First-principles data

Ta8Ru (11-23) surface in R-3, rhombohedral
functional: r2SCAN+rVV10
work function: 4.83 eV

mitrofanovite Pt3Te4
functional: Eliashberg theory (on r2SCAN's linear response, with PBEsol's spin-orbit correction)
Sommerfeld coefficient γ in r2SCAN, with any correction for spin-orbit coupling: 7.06 mJ/(mol K²)
superconducting temperature by anisotropic Eliashberg theory in r2SCAN, with any correction for spin-orbit coupling: 0.0 K
electron-phonon coupling λ: 0.31
superconducting temperature by isotropic Eliashberg theory: 0.0 K
product of λ and the phonons' mean square energy in r2SCAN, with any correction for spin-orbit coupling: 52 meV²
logarithmic mean energy of the phonons that couple in r2SCAN, with any correction for spin-orbit coupling: 10.0 meV

Cu2TiTe3 in C2/m, monoclinic, wavelength: 850, thickness: 10
functional: r2SCAN+rVV10
share of sunlight that a flat surface absorbs: 58 %
transmittance of daylight through a film 10 nm thick: 31 %
width of the hyperbolic range of photon energy: 0.00 eV
contrast of the reflectance between polarisations at 850 nm: 5 points

NaCl-type lanthanum monoxide
functional: r2SCAN with the coupling to phonons
Sommerfeld coefficient γ in r2SCAN: 5.11 mJ/(mol K²)

ZrNi4As2 in P42/mnm, tetragonal
functional: DFT-r2SCAN
remark: the magnetic order is undecided
net magnetic moment: 0.08 μB per atom

moganite (silica)
functional: harmonic phonons in HSE06 (as a correction to r2SCAN's)
mean phonon frequency by HSE06: 566 cm⁻¹
zero-point energy by HSE06: 105.3 meV per atom
lowest phonon among the waves that double the cell (negative if imaginary) by HSE06: 55 cm⁻¹
top of the phonon spectrum by HSE06: 1264 cm⁻¹
root-mean-square displacement of O along one axis at 0 K by HSE06: 0.0623 Å
mean force constant of O by HSE06: 422 N/m

Ba5SnI5 in C2/m, monoclinic
functional: DFT-r2SCAN
shear modulus: 9 GPa
Young's modulus: 23 GPa

BaZn in Pnma, orthorhombic
functional: isotropic Eliashberg theory in r2SCAN
superconducting temperature by isotropic Eliashberg theory: 2.2 K

SiTeS in P21/c, monoclinic
functional: the Bethe-Salpeter equation (on r2SCAN's bands)
binding energy of the lowest singlet exciton by the Bethe-Salpeter equation: 0.340 eV
height of the lowest singlet exciton above the lowest triplet: 138.5 meV
best-polarised oscillator strength of the first bright exciton: 0.6 per nm³
total oscillator strength of the first bright exciton: 0.20 per nm³
separation of the lowest singlet from the first that isn't dark: 45 meV
height of the first bright exciton above the lowest singlet: 227 meV

PbAl2Te4 in P4/nbm, tetragonal
functional: r2SCAN+rVV10
shear modulus: 17 GPa
Young's modulus: 43 GPa

Zr4CN in Imma, orthorhombic
functional: DFT-r2SCAN
volume: 16.9 Å³ per atom

La3P2S in Immm, orthorhombic
functional: DFT-r2SCAN
phonon-limited resistivity at 300 K along the best direction in r2SCAN, with any correction for spin-orbit coupling: 19.15 μΩ cm

AlSiSe in R-3m, rhombohedral
functional: Boltzmann equation in r2SCAN+D4
share of the lattice thermal conductivity that is tunnelling between modes at 300 K by the Boltzmann equation in r2SCAN: 0.19 %
mean lattice thermal conductivity at 300 K by the Boltzmann equation in r2SCAN: 28.39 W/(m K)
mean width of the phonons, as a share of their frequency, in r2SCAN with dispersion forces at 300 K: 0.4 %
lattice thermal conductivity in its worst direction at 300 K by the Boltzmann equation in r2SCAN: 2.26 W/(m K)
ratio of the lattice thermal conductivity in r2SCAN with dispersion forces at 300 K in the best direction to that in the worst: 18.4

Sc5NCl8 in C2/m, monoclinic
functional: DFT-r2SCAN
volume: 20.7 Å³ per atom

sulvanite (Cu3VS4)
functional: a fit to the RPA's screening (on r2SCAN's bands)
inverse range of the screening: 1.28 Å⁻¹

Sc2CoCuSn2 in Pmc21, orthorhombic
functional: r2SCAN+rVV10
bulk modulus: 93 GPa

SrCuN in Pnma, orthorhombic
functional: Meep, on r2SCAN+rVV10 with the gap of HSE06
wire-grid extinction ratio at 193 nm: 16.5 dB
wire-grid transmittance at 193 nm: 27 %

NaMn3(CO3)4 in R32
functional: Boltzmann equation in r2SCAN+U
share of the lattice thermal conductivity that is tunnelling between modes at 300 K by the Boltzmann equation in r2SCAN+U: 39.97 %
mean width of the phonons, as a share of their frequency, at 300 K by the Boltzmann equation in r2SCAN+U: 5.89 %

ZnSnSb2 in I-42d, temperature: 300
functional: Boltzmann equation in r2SCAN+rVV10
mean lattice thermal conductivity at 300 K by the Boltzmann equation in r2SCAN: 12.40 W/(m K)
lattice thermal conductivity in its worst direction at 300 K by the Boltzmann equation in r2SCAN: 11.95 W/(m K)
ratio of the best direction's lattice thermal conductivity to the worst's at 300 K by the Boltzmann equation in r2SCAN: 1.06
mean width of the phonons, as a share of their frequency, at 300 K by the Boltzmann equation in r2SCAN: 0.82 %
share of the lattice thermal conductivity that is tunnelling between modes at 300 K by the Boltzmann equation in r2SCAN: 1.29 %
measured: thermal conductivity = 4.1 W/(m K) (polycrystal, 85% dense, 295 K, less the electrons' part, laser flash)

ScCrC2 (012) surface in Pmmn, orthorhombic
functional: DFT-r2SCAN
work function: 3.67 eV

NaPrPb in Pnma, (102) surface
functional: DFT-r2SCAN
surface energy: 0.70 J/m²

SnSiTe3 in P-31m, trigonal
functional: r2SCAN+rVV10
free path beyond which half of the heat is carried at 300 K by the Boltzmann equation in r2SCAN: 34.3 nm
share of the heat-carrying phonons' scattering that is by four-phonon collisions at 300 K by the Boltzmann equation in r2SCAN: 6.6 %

Ti6CrRh5 in Cmmm
functional: DFT-r2SCAN
density: 8.15 g/cm³
energy above competing phases: 11 meV/atom
cohesive energy: 5.58 eV/atom
states at Fermi level: 0.87 per eV per atom

Sr3AlSb3 in Cmce, (100) surface
functional: r2SCAN+rVV10
surface energy: 0.49 J/m²